Calculated properties

We ran SevenNet-0 (machine-learned potential) on zinc indate in #62 (external pressure of 3 GPa) and found that its volume per atom is 13 A^3/atom.
We ran DFT-PBE on V<sub>2</sub>HfCN<sub>2</sub> in #156 and found that its density is 8.935 g/cm^3, its average nearest-neighbour interatomic distance is 2.116 angstrom, its a-axis lattice constant is 3.063 angstrom, its c is 7.328 angstrom and its average distance from the V site to its 6 nearest neighbors is 2.112 angstrom.
When NbMoSSe<sub>3</sub> in #156 is calculated with PET-OMAD-S (machine-learned potential) (remark: doubtful: it includes the strain energy of another functional's geometry), the ΔE<sub>f</sub> is -0.8 eV/atom.
When MgCdSnGeO<sub>6</sub> in #146 (-2% [1-100] uniaxial strain) is calculated with DFT-PBEsol, the a-axis lattice constant is 5.183 angstrom, the c is 13.86 angstrom, the density is 6.466 g/cm^3, the average nearest-neighbour interatomic distance is 1.962 angstrom, the minimum distance from Cd to its nearest neighbors is 2.153 angstrom and the maximum first-shell Cd–neighbour separation r<sub>max</sub> is 2.165 angstrom.
When Ge<sub>3</sub>C in #156 is calculated with DFT (LDA), the volume per atom is 17 A^3/atom.
We ran DFT-PBEsol on AlCNi3 in Pm-3m and found that its lowest zone-center optical phonon frequency (negative if imaginary) is 110.9 cm^-1.
We ran DFT-PBE on an atomically thin sheet of BiSbSTe<sub>2</sub> (under an in-plane biaxial strain of +1%) and found that its IP is 5.3 eV.
We ran DFT-PBEsol on Ir<sub>2</sub>Pd in #139 (-1% [001] uniaxial strain) and found that its density of electronic states g(E) within roughly 0.2 eV on either side of the Fermi level is 1.303 states/eV per atom.
We ran TPSS on ScPb<sub>2</sub>NbO<sub>6</sub> in #25 (-0.8% [010] uniaxial strain) (remark: doubtful) and found that its electron effective mass is 0.93 m0.
We ran LAK on Sr<sub>2</sub>PbTiO<sub>6</sub> in #123 (remark: doubtful: it includes the strain energy of another functional's geometry) and found that its ΔE<sub>f</sub> is -2.6 eV/atom.
When CoCu<sub>2</sub> in #139 is calculated with MEAM (force field), the volume per atom is 12 A^3/atom.
We ran MACE-MPA-0 (machine-learned potential) on AgNi<sub>4</sub>In in #187 and found that its lowest zone-center optical phonon frequency (negative if imaginary) is -78.97 cm^-1.
We ran DFT-PBE on LaCeCu<sub>2</sub>Sn<sub>2</sub> in #164 (+3% (11-20) biaxial strain) and found that its total magnetic moment per atom is 0.2 Bohr magnetons per atom.
We ran DFT-r2SCAN on InAlO<sub>3</sub> in #161 (remark: without LO-TO splitting) and found that its highest phonon wavenumber at q = 0 (without LO–TO splitting) is 698 cm^-1.
We ran rSCAN on PdTeSe in #156 ((0001)-plane biaxial strain: +3%, cell clamped out of plane) and found that its computed energy band gap is 0.0 eV.
When unstrained BP (zinc blende, F-43m) is measured, the highest zone-centre phonon is 794 cm⁻¹ (300 K, Raman scattering). We ran DFT-PBEsol on zinc-blende boron phosphide (-0.5% [111] uniaxial strain) (remark: without LO-TO splitting) and found that its highest phonon wavenumber at q = 0 (without LO–TO splitting) is 818 cm^-1.